First-principles data

## Be₂CdZnTe₄ in P3m1
r2SCAN meta-GGA results
lattice parameter along the a axis: 4.210 Å
c-axis lattice parameter: 14.13 Å
ρ: 5.407 g/cm³
⟨dNN⟩: 2.545 Å

## PrFe₂ in Fd-3m
GGA-PBEsol results
remark: doubtful
lattice parameter along the a axis: 7.028 Å
ρ: 9.668 g/cm³
⟨dNN⟩: 2.628 Å

## Na₃Sr₃AsSb₂ in P-62m, at 6 GPa
r2SCAN meta-GGA results
lattice parameter along the a axis: 7.741 Å
c-axis lattice parameter: 4.605 Å
ρ: 4.518 g/cm³
⟨dNN⟩: 3.023 Å
minimum first-shell distance around Na: 2.922 Å
longest Na bond length in the first coordination shell: 3.626 Å

## wolframite-type GaTaO₄, -2.4% biaxial strain in the (001) plane
HSE06 hybrid DFT results
lattice parameter along the a axis: 4.486 Å
unit-cell edge length b: 5.438 Å
c-axis lattice parameter: 5.061 Å
ρ: 8.465 g/cm³
⟨dNN⟩: 1.907 Å
minimum first-shell distance around Ta: 1.886 Å
experiment: GaTaO4 (P2/c): a = 4.593, b = 5.569, c = 4.965 Å (298 K, synchrotron powder XRD, on the paper's own axes)

## Hf₄NiSi in I422
r2SCAN meta-GGA results
lattice parameter along the a axis: 6.426 Å
c-axis lattice parameter: 5.301 Å
ρ: 12.15 g/cm³
⟨dNN⟩: 2.718 Å

## BeCdO₂ in I-42d, at 4.5 GPa
r2SCAN meta-GGA results
lattice parameter along the a axis: 4.657 Å
c-axis lattice parameter: 7.477 Å
ρ: 6.285 g/cm³
⟨dNN⟩: 1.788 Å
minimum first-shell distance around Be: 1.646 Å
longest Be bond length in the first coordination shell: 1.646 Å

## ordered Mg₀.₂₅Zn₀.₇₅O in P-43m, at 8 GPa
r2SCAN meta-GGA results
lattice parameter along the a axis: 4.484 Å
ρ: 5.238 g/cm³
⟨dNN⟩: 1.934 Å
minimum first-shell distance around O: 1.925 Å
longest O bond length in the first coordination shell: 1.947 Å
change in cell volume: -4.821 %

## β-WB in Cmcm
r2SCAN meta-GGA results
lattice parameter along the a axis: 3.162 Å
unit-cell edge length b: 8.458 Å
c-axis lattice parameter: 3.095 Å
ρ: 15.62 g/cm³
⟨dNN⟩: 2.092 Å
minimum first-shell distance around W: 2.322 Å
experiment: a = 3.135, b = 8.454, c = 3.066 Å (on the paper's own axes), density 16 g/cm³ (β)

## LaYInZn in F-43m
r2SCAN meta-GGA results
lattice parameter along the a axis: 7.560 Å
ρ: 6.272 g/cm³
⟨dNN⟩: 3.274 Å

## RbScO₂ in P6₃/mmc
HSE06 hybrid DFT results
lattice parameter along the a axis: 3.250 Å
c-axis lattice parameter: 12.78 Å
ρ: 4.614 g/cm³
⟨dNN⟩: 2.328 Å
minimum first-shell distance around Sc: 2.159 Å
longest Sc bond length in the first coordination shell: 2.159 Å
experiment: a = 3.25, c = 12.79 Å (β, X-ray diffraction)

## InAu₂Bi in Pm
GGA-PBEsol results
lattice parameter along the a axis: 4.018 Å
unit-cell edge length b: 4.115 Å
c-axis lattice parameter: 5.724 Å
ρ: 13.34 g/cm³
⟨dNN⟩: 2.857 Å
lattice angle β of the conventional cell: 109.3 degrees

## Ga₂GeTe in I-42d
HSE06 hybrid DFT results
lattice parameter along the a axis: 5.979 Å
c-axis lattice parameter: 11.98 Å
ρ: 5.268 g/cm³
⟨dNN⟩: 2.525 Å
avg. distance from Te to its 4 NNs: 2.749 Å

## perovskite GdScO₃
GGA-PBEsol results
lattice parameter along the a axis: 5.716 Å
unit-cell edge length b: 7.900 Å
c-axis lattice parameter: 5.446 Å
ρ: 6.758 g/cm³
⟨dNN⟩: 2.115 Å
minimum first-shell distance around Gd: 2.246 Å
experiment: a = 5.745, b = 7.931, c = 5.481 Å (orthorhombic perovskite, Pnma setting, powder X-ray diffraction, on the paper's own axes), density 6.638 g/cm³ (perovskite, from unit-cell volume)

## HfTiSnO6 in P312, at 1.5 GPa
r2SCAN meta-GGA results
lattice parameter along the a axis: 5.158 Å
c-axis lattice parameter: 4.441 Å
ρ: 7.160 g/cm³
⟨dNN⟩: 1.990 Å
minimum first-shell distance around Sn: 2.089 Å
longest Sn bond length in the first coordination shell: 2.089 Å

## TiO2(B) in C2/m, +1.5% uniaxial strain along [001]
r2SCAN meta-GGA results
lattice parameter along the a axis: 12.15 Å
unit-cell edge length b: 3.722 Å
c-axis lattice parameter: 6.658 Å
ρ: 3.696 g/cm³
⟨dNN⟩: 1.850 Å
minimum first-shell distance around O: 1.768 Å
experiment: TiO2 (C2/m): a = 12.197, b = 3.754, c = 6.535 Å (on the paper's own axes); unstrained TiO2 (TiO2(B), monoclinic, C2/m): density 3.73 g/cm³

## In₃GaAl₃Sb₇ in R3m
r2SCAN meta-GGA results
lattice parameter along the a axis: 4.477 Å
c-axis lattice parameter: 76.86 Å
ρ: 5.031 g/cm³
⟨dNN⟩: 2.709 Å

## Li₃MoO₃F₃ in R3, at 3 GPa
r2SCAN meta-GGA results
lattice parameter along the a axis: 4.973 Å
c-axis lattice parameter: 13.68 Å
ρ: 3.771 g/cm³
⟨dNN⟩: 1.864 Å
minimum first-shell distance around Mo: 1.742 Å
longest Mo bond length in the first coordination shell: 1.742 Å

## InGa2Sb3 in Imm2
r2SCAN meta-GGA results
lattice parameter along the a axis: 4.433 Å
unit-cell edge length b: 13.30 Å
c-axis lattice parameter: 6.277 Å
ρ: 5.560 g/cm³
⟨dNN⟩: 2.682 Å

## Ca₂Rh₃As in R-3m, +0.5% biaxial strain in the (0001) plane
r2SCAN meta-GGA results
lattice parameter along the a axis: 5.551 Å
c-axis lattice parameter: 11.88 Å
ρ: 7.291 g/cm³
⟨dNN⟩: 2.671 Å
minimum first-shell distance around Rh: 2.547 Å
longest Rh bond length in the first coordination shell: 3.163 Å

## AgAlSnTe4 in I-4
r2SCAN meta-GGA results
lattice parameter along the a axis: 6.328 Å
c-axis lattice parameter: 11.88 Å
ρ: 5.335 g/cm³
⟨dNN⟩: 2.685 Å
avg. distance from Te to its 3 NNs: 2.744 Å

## φ-AgIn₂, -2% biaxial strain in the (001) plane
r2SCAN meta-GGA results
remark: doubtful: the k-mesh, or the interpolation on it, may be too coarse
lattice parameter along the a axis: 6.716 Å
c-axis lattice parameter: 5.860 Å
minimum first-shell distance around Ag: 2.926 Å
longest Ag bond length in the first coordination shell: 2.930 Å
out-of-plane strain normal to (001): 2.178 %
experiment: unstrained AgIn2 (CuAl2 type, I4/mcm): a = 6.883, c = 5.615 Å

## In₃GaAl₂N₆ in P3m1
HSE06 hybrid DFT results
lattice parameter along the a axis: 3.325 Å
c-axis lattice parameter: 16.34 Å
ρ: 5.862 g/cm³
⟨dNN⟩: 1.974 Å
minimum first-shell distance around In: 2.087 Å
longest In bond length in the first coordination shell: 2.178 Å

## ZnPbBr₄ in P2/m
r²SCAN+D3(BJ) results
lattice parameter along the a axis: 6.264 Å
unit-cell edge length b: 3.951 Å
c-axis lattice parameter: 7.314 Å
ρ: 5.439 g/cm³
⟨dNN⟩: 2.712 Å
avg. distance from Zn to its 6 NNs: 2.659 Å

## In5GaAl2O12 in P1, +1% biaxial strain in the (100) plane
r2SCAN meta-GGA results
lattice parameter along the a axis: 6.033 Å
unit-cell edge length b: 6.179 Å
c-axis lattice parameter: 6.209 Å
ρ: 6.388 g/cm³
⟨dNN⟩: 1.971 Å
minimum first-shell distance around O: 1.891 Å

## ordered Ge₀.₃Si₀.₇ in Imm2, +1% uniaxial strain along [010]
HSE06 hybrid DFT results
lattice parameter along the a axis: 3.891 Å
unit-cell edge length b: 3.934 Å
c-axis lattice parameter: 27.44 Å
ρ: 3.277 g/cm³
⟨dNN⟩: 2.379 Å
minimum first-shell distance around Ge: 2.396 Å

## CdTl4P4S in R3m, at 1 GPa
r2SCAN meta-GGA results
lattice parameter along the a axis: 4.234 Å
c-axis lattice parameter: 51.80 Å
ρ: 6.729 g/cm³
⟨dNN⟩: 2.574 Å
minimum first-shell distance around S: 2.600 Å
longest S bond length in the first coordination shell: 2.600 Å

## ordered ZnS₀.₅Te₀.₅ in P3m1
HSE06 hybrid DFT results
lattice parameter along the a axis: 4.098 Å
c-axis lattice parameter: 13.39 Å
ρ: 4.952 g/cm³
⟨dNN⟩: 2.449 Å
minimum first-shell distance around Te: 2.583 Å
longest Te bond length in the first coordination shell: 2.656 Å

## In₂Ga₂P₃As in Cmm2
HSE06 hybrid DFT results
lattice parameter along the a axis: 8.075 Å
unit-cell edge length b: 8.100 Å
c-axis lattice parameter: 5.768 Å
ρ: 4.726 g/cm³
⟨dNN⟩: 2.444 Å
avg. distance from Ga to its 4 NNs: 2.418 Å

## Ti₂Se₃ in R-3c
r2SCAN meta-GGA results
lattice parameter along the a axis: 6.396 Å
c-axis lattice parameter: 17.56 Å
ρ: 5.329 g/cm³
⟨dNN⟩: 2.550 Å
minimum first-shell distance around Ti: 2.550 Å
longest Ti bond length in the first coordination shell: 2.804 Å

## KGaGe in P6₃/mmc
HSE06 hybrid DFT results
lattice parameter along the a axis: 4.240 Å
c-axis lattice parameter: 11.02 Å
ρ: 3.514 g/cm³
⟨dNN⟩: 2.860 Å

## KLaTe2 in R-3m
GGA-PBEsol results
lattice parameter along the a axis: 4.645 Å
c-axis lattice parameter: 24.20 Å
ρ: 4.774 g/cm³
⟨dNN⟩: 3.284 Å
experiment: a = 4.666, c = 24.411 Å (diffraction)

## AgCu₂PS₄ in I-42m
r2SCAN meta-GGA results
lattice parameter along the a axis: 5.503 Å
c-axis lattice parameter: 9.731 Å
ρ: 4.442 g/cm³
⟨dNN⟩: 2.192 Å